First-principles data

FePdCo<sub>2</sub> (space group P2<sub>1</sub>/m, #11) was studied in LDA, where its net magnetic moment μ equals 1.5 μ_B/atom.
Within LDA, MnS (space group P4/nmm) (at 2 GPa) is found to have a net magnetic moment μ of 0.5 μ_B/atom.
PtMnGe (space group P6<sub>3</sub>/mmc, #194) (ferromagnetic (10-10) sheets with alternating magnetization) was studied in PBE, where its net magnetic moment μ equals 0.0 μ_B/atom. As measured, PtMnGe (P-62c) has a saturation moment per atom of 1.1 μB (powder, 1.8 K, SQUID magnetometry).
Within PBE, Zn<sub>6</sub>Cr<sub>6</sub>B (space group Fd-3m, #227) is found to have a net magnetic moment μ of 0.0 μ_B/atom.
Within PBE+U, V<sub>5</sub>SrBa<sub>4</sub>O<sub>15</sub> (space group P1, #1) is found to have a net magnetic moment μ of 0.1 μ_B/atom.
MnPd (space group P4/mmm, #123) (in the NiMn lattice) was studied in LDA, where its net magnetic moment μ equals 2.0 μ_B/atom.
BaMnIrAs2 (space group I-4m2) was studied in PBE, where its net magnetic moment μ equals 0.5 μ_B/atom.
Within rSCAN, Fe<sub>2</sub>SrP<sub>4</sub>O<sub>14</sub> (space group P-1, #2) ((001)-plane biaxial strain: -3%) (remark: not the ground state) is found to have a net magnetic moment μ of 0.5 μ_B/atom.
PdCoFeMn (space group Pmm2, #25) (in the MnFeCoNi lattice) was studied in PBEsol, where its net magnetic moment μ equals 0.0 μ_B/atom.
SnCoFeMn (space group F-43m, #216) was studied in PBEsol, where its net magnetic moment μ equals 1.0 μ_B/atom. Experiment gives it a saturation moment per atom of 1.025 μB (5 K, SQUID-VSM magnetometry).
Within LDA, PtVTe<sub>4</sub> (space group P2/m, #10) is found to have a net magnetic moment μ of 0.2 μ_B/atom.
Within LDA+U, rutile FeF<sub>2</sub> (in the MnF<sub>2</sub> lattice) is found to have a net magnetic moment μ of 0.0 μ_B/atom. When FeF2 (amorphous) is measured, the saturation moment per atom is 1.3 μB (film, approximate; saturated at high field, below 21 K, magnetization).
Ir1 O6 Sr2 Zr1 (space group P4/mmm) was studied in LDA (remark: doubtful), where its net magnetic moment μ equals 0.0 μ_B/atom.
Within PBEsol, Ni<sub>3</sub>Pd<sub>2</sub>CoFe<sub>2</sub> (space group C2/m, #12) (+1.6% biaxial (010) strain at constant perpendicular cell length) is found to have a net magnetic moment μ of 1.3 μ_B/atom.
NiCoFe<sub>2</sub> (space group P2/m, #10) was studied in PBEsol, where its net magnetic moment μ equals 1.8 μ_B/atom.
Ni<sub>6</sub>CoPt (space group R-3m, #166) was studied in PBEsol, where its net magnetic moment μ equals 0.7 μ_B/atom.
Within rev-vdW-DF2, VMoSe<sub>4</sub> (space group P-6m2, #187) (in the MoVS<sub>4</sub> lattice) is found to have a net magnetic moment μ of 0.1 μ_B/atom.
Within PBEsol, AuCuO<sub>2</sub> (space group R-3m, #166) (remark: doubtful: the run may have ended in a false, metastable or unconverged electronic or spin state) is found to have a net magnetic moment μ of 0.0 μ_B/atom.
Within PBEsol, Zn<sub>2</sub>Mn<sub>2</sub>N (space group Cmmm, #65) (remark: not the ground state) is found to have a net magnetic moment μ of 0.7 μ_B/atom.
LiNbO3-type FeInO<sub>3</sub> (space group R3c, #161) ((11-20)-plane biaxial strain: +1%) was studied in r²SCAN (remark: not the ground state), where its net magnetic moment μ equals 1.0 μ_B/atom.
Within PBE, ZnNiCo<sub>2</sub> (space group P4/mmm, #123) is found to have a net magnetic moment μ of 0.9 μ_B/atom.
MnRu2O4 (space group I41/amd) was studied in r²SCAN, where its net magnetic moment μ equals 0.4 μ_B/atom.
FeSe (space group Fm-3m, #225) was studied in rev-vdW-DF2 (remark: not the ground state), where its net magnetic moment μ equals 1.4 μ_B/atom.
Co<sub>2</sub>Hf (space group Fd-3m, #227) was studied in LDA (remark: doubtful), where its net magnetic moment μ equals 0.0 μ_B/atom.
Ge<sub>2</sub>Cr<sub>2</sub>O<sub>5</sub> (space group P-3m1, #164) was studied in MS2, where its net magnetic moment μ equals 0.5 μ_B/atom.
InNiLi<sub>2</sub> (space group F-43m, #216) (in the Li<sub>2</sub>PdIn lattice) was studied in PBEsol, where its net magnetic moment μ equals 0.0 μ_B/atom.
Cr<sub>3</sub>LaCaO<sub>7</sub> (space group P2<sub>1</sub>, #4) was studied in PBE+U, where its net magnetic moment μ equals 0.2 μ_B/atom.
Within HSE06@PBE, Ca2LaRuO6 (space group R-3) (in the unit cell of Sr2LaRuO6) is found to have a net magnetic moment μ of 0.3 μ_B/atom.
LiFeNbO4 (space group Imma) (+3% shear strain between [100] and [010]) was studied in PBE, where its net magnetic moment μ equals 0.6 μ_B/atom.
VSe<sub>2</sub> (space group P-3m1, #164) was studied in r2SCAN+rVV10 (remark: doubtful), where its net magnetic moment μ equals 0.4 μ_B/atom.
Within r2SCANh, zincochromite (Cr<sub>2</sub>ZnO<sub>4</sub>) (remark: not the ground state) is found to have a net magnetic moment μ of 0.9 μ_B/atom.
Within r²SCAN, Pb2ZrRuO6 (space group P4/mmm) is found to have a net magnetic moment μ of 0.2 μ_B/atom.